Crystal & Symmetry & System & Functional & Remark & Result & experiment \\
\hline
C15 NbCo2 & Fd-3m & +1% biaxial strain in the (001) plane & PBEsol & - & atomic volume 12.4 Å³/atom & unstrained NbCo2 (Fd-3m): volume = 12.95 Å³/atom (diffraction) \\
ScCuS$_2$ & P3m1, no. 156 & - & HSE06 & - & theoretical minimum vertical band gap 2.756 eV & smallest direct gap = 2.3 eV (optical absorption) \\
Si$_5$C & P3m1, no. 156 & - & PBEsol & - & theoretical energy band gap 0.00 eV & - \\
ordered Mg$_{0.2}$Zn$_{0.8}$S$_{0.8}$Te$_{0.2}$ & R3m, no. 160 & - & r2SCAN & - & lattice constant a 3.956 Å; c lattice constant 48.46 Å; mass density 4.108 g cm⁻³; average nearest-neighbour interatomic distance 2.375 Å & - \\
Pt$_3$Ag$_2$Cu & P$\bar{3}$m1, no. 164 & uniaxial strain ∥ [11$\bar{2}$0]: -2% & HSE12s & - & theoretical energy band gap 0.00 eV & - \\
InAl3Sb2As2 & Cm & +0.8% biaxial strain in the (010) plane & PET-MAD-S 1.6+D3(BJ) (machine-learned potential) & - & E$_{strain}$ 1.250 meV/atom; average in-plane stress (σ$_{xx}$ + σ$_{yy}$)/2 (tensile > 0) 0.911 GPa & - \\
MnHfF$_6$ & R$\bar{3}$, no. 148 & - & r2SCAN & - & atomic volume 17.2 Å³/atom & - \\
YCN$_2$F & Cmcm, no. 63 & - & PET-OMAD-S (machine-learned potential) & - & modulus of rigidity (Hill average) 50.92 GPa; Young's modulus (Voigt–Reuss–Hill average) 128.0 GPa; isotropic Poisson ratio (VRH) 0.257; longitudinal sound speed in the polycrystalline material 6.044 km/s; speed of sound (shear waves, polycrystal) 3.455 km/s; θ$_D$ from the mean sound velocity 506.1 K & - \\
Na₂InBiI₆ & R3, rhombohedral & - & HSE06 & - & theoretical energy band gap 2.25 eV & - \\
Ni$_5$Au & P4/mmm, no. 123 & - & r2SCAN & - & total magnetic moment per atom 0.60 Bohr magnetons per atom & - \\
Ba$_2$Au$_4$ZnGaIn$_2$ & C222, no. 21 & -1% biaxial strain parallel to (001) & r2SCAN & - & atomic volume 24.6 Å³/atom & - \\
Ga₂InZr & #119 & fixed ZrInAl₂ cell & WC & - & theoretical energy band gap 0.00 eV & - \\
Heusler TiCo2Al & Fm-3m & +2% uniaxial strain along [110] & PBEsol & - & total magnetic moment per atom 0.24 Bohr magnetons per atom & unstrained TiCo2Al (L2_1, Fm-3m): saturation moment per atom = 0.175 μB \\
β-Sn & - & uniaxial strain ∥ [110]: -3% & r2SCAN & - & atomic volume 27.2 Å³/atom & unstrained Sn (I41/amd): volume = 27.05 Å³/atom (diffraction) \\
Zr$_2$PtS$_2$Se$_4$ & P3m1, no. 156 & - & r2SCAN+rVV10 & - & incompressibility 40 GPa & - \\
monoclinic InSe & C2/m & +3.38% shear strain between [010] and [100] & r2SCAN50 & - & theoretical energy band gap 3.75 eV & unstrained InSe (phase not stated): band gap = 1.25 eV \\
LaAlSn$_2$ & P$\bar{3}$m1, no. 164 & - & HSE06 & without LO-TO splitting & ω$_{max}$(Γ) 254 cm-1 & - \\
HfGa$_2$Al & I4/mmm, no. 139 & - & HSE06 & - & incompressibility 109 GPa & - \\
NbSn3S7Se & P3m1 & - & HSE06 & - & density of states within about 0.4 eV of the Fermi energy 0.160 states/eV per atom & - \\
ScAuGe & P6$_3$mc, no. 186 & uniaxial strain ∥ [11$\bar{2}$0]: -1% & MS-PBEl & - & atomic volume 18.6 Å³/atom & unstrained ScAuGe (P63mc): volume = 18.34 Å³/atom (diffraction) \\
YIn2AlN4 & Cmmm & - & HSE06 & - & mass density 7.011 g cm⁻³; average nearest-neighbour interatomic distance 2.198 Å; lattice constant a 6.464 Å; b lattice parameter 9.026 Å; c lattice constant 3.260 Å; ⟨d$_{NN}$⟩ (Y site, 6-fold coordination) 2.399 Å & - \\
CsClF$_6$ & R$\bar{3}$m, no. 166 & under uniaxial strain of +2% in the [11$\bar{2}$0] direction, other dimensions fixed & LDA & - & E$_{strain}$ 0.568 meV/atom; uniaxial normal stress (compression negative) 0.528 GPa & - \\
rock-salt MgSe & Fm-3m & +3.6% shear strain between [110] and [001] & PBEsol & - & E$_{strain}$ 3.530 meV/atom; shear component of the stress tensor 1.554 GPa & - \\
CaGeN & P4/nmm & +2% uniaxial strain along [001] & MACE-MPA-0 (machine-learned potential) & without LO-TO splitting & ω$_{max}$(Γ) 716 cm-1 & - \\